First-principles data

VSnSe₃Te (Pm, No. 6), at the lattice parameters of VPtSe₃Te by HSE06+D3(BJ) → largest spin moment on one atom 1.867 μB
CsTiI3 (P63/mmc) by HSE12 → largest spin moment on one atom 1.635 μB
CsKUBr₆ (F4̄3m, No. 216), biaxially strained by +0.5% in the (111) plane by HSE03 (remark: doubtful: the cells may be in different spin or electronic states, so their differences needn't come from the stated change) → largest spin moment on one atom 2.043 μB
MnZnS₂ (P3m1, No. 156), ferromagnetic (101̄0) planes stacked antiferromagnetically by r2SCAN → largest spin moment on one atom 4.298 μB, energy relative to the ferromagnetic start -127.9 meV per Mn atom
MnBiAsO5 (P-1) by PBEsol → largest spin moment on one atom 4.386 μB
tetragonal rutile VO₂ by HSE06 → largest spin moment on one atom 0.893 μB
Rb₂MnFeC₆N₆ (Fm3̄m, No. 225) by HSE06 → largest spin moment on one atom 4.558 μB
Fe4Sb5O13 (P-1) by mBEEF (remark: not the ground state) → largest spin moment on one atom 4.123 μB
GeCu₂O₄ (C2/c, No. 15), biaxially strained by -1.5% in the (110) plane by r2SCAN → largest spin moment on one atom 0.667 μB, energy relative to the unstrained cell 2.987 meV/atom, mean in-plane stress, positive in tension -2.547 GPa [experimental value: GeCu2O4 (I41/amd): ordered moment = 0.89 μB (for Cu, roughly, at 2 K, by neutron diffraction, on a powder)]
Cs₂MnI₆ (Fm3̄m, No. 225) by vdW-DF2 → largest spin moment on one atom 3.339 μB
MnSb₄Se₇ (C2/m, No. 12), magnetic moments in a 120° spiral by PBEsol → largest spin moment on one atom 4.071 μB
VSn₂TaO₈ (Immm, No. 71) by HSEsol → largest spin moment on one atom 1.652 μB
KAgRuCl₆ (P312, No. 149) by HSE06 (remark: doubtful: the run may have ended in a false, metastable or unconverged electronic or spin state) → largest spin moment on one atom 1.325 μB
Sr₂CoB₂O₆ (C2/m, No. 12), +3% equibiaxial strain in (001), other strain components zero by r2SCAN → largest spin moment on one atom 2.707 μB
anhydrous copper nitroprusside (FeCuC₅N₆O), biaxially strained by -0.8% in the (110) plane by HSE06 → largest spin moment on one atom 0.770 μB, energy relative to the unstrained cell 0.977 meV/atom, mean in-plane stress, positive in tension -0.757 GPa
C₄H₁₂Br₄FeP (F4̄3m, No. 216), biaxially strained by -1% in the (001) plane by HSE06+D3 → largest spin moment on one atom 3.948 μB, energy relative to the unstrained cell 0.315 meV/atom, mean in-plane stress, positive in tension -0.154 GPa
FeSbO4 (I41md) by PBEsol → largest spin moment on one atom 3.669 μB
MgMnSn₂O₆ (R3, No. 146) by PBEsol → largest spin moment on one atom 4.200 μB
Na2FeGeS4 (C2), spins parallel by LDA+U → largest spin moment on one atom 3.308 μB
RbFeF₆ (R3̄, No. 148), at the lattice parameters of KFeF₆ by MS1 → largest spin moment on one atom 2.353 μB
Pb₂NiO₃F (P4/nmm, No. 129) by LDA → largest spin moment on one atom 0.000 μB
Mo₂VSe₂Te₄ (P3m1, No. 156) by vdW-DF2 → largest spin moment on one atom 1.168 μB
A15 V₃Ga (Pm3̄n, No. 223) by r2SCAN (remark: doubtful) → largest spin moment on one atom 0.439 μB
Mo₂TiVO₈ (Cmmm, No. 65) by HISS (remark: not the ground state) → largest spin moment on one atom 1.581 μB
BaLaFeSbO6 (Cm) by PBEsol → largest spin moment on one atom 3.548 μB
SrCaCoMoO₆ (I4̄, No. 82) by HSE06 → largest spin moment on one atom 2.698 μB
VCuTe₂ (P2₁/m, No. 11) by HSE06 → largest spin moment on one atom 2.233 μB
PdNiF₆ (R3̄, No. 148), collinear uudd ordering by LDA → largest spin moment on one atom 1.460 μB, energy relative to the parallel start 14.54 meV per Ni atom
Ca₂CrSbO₆ (C2/m, No. 12), magnetic moments in a 120° spiral by HSE06 → largest spin moment on one atom 2.824 μB, energy relative to the parallel start 3.661 meV per Cr atom [experimental value: Ca2CrSbO6 (P21/c): ordered moment = 2.6 μB (for Cr, low-temperature neutron powder diffraction)]
HfCrRuAl (F4̄3m, No. 216), biaxially strained by +2.4% in the (111) plane by HSE06 → largest spin moment on one atom 3.445 μB
Fe₃As₂O₈ (P1̄, No. 2) by r2SCAN+rVV10 → largest spin moment on one atom 3.492 μB
SrFeSb₂O₆ (R3, No. 146), at the lattice parameters of CaFeSb₂O₆ by PBEsol+SOC → largest spin moment on one atom 3.603 μB, largest orbital moment on one atom, in size 0.051 μB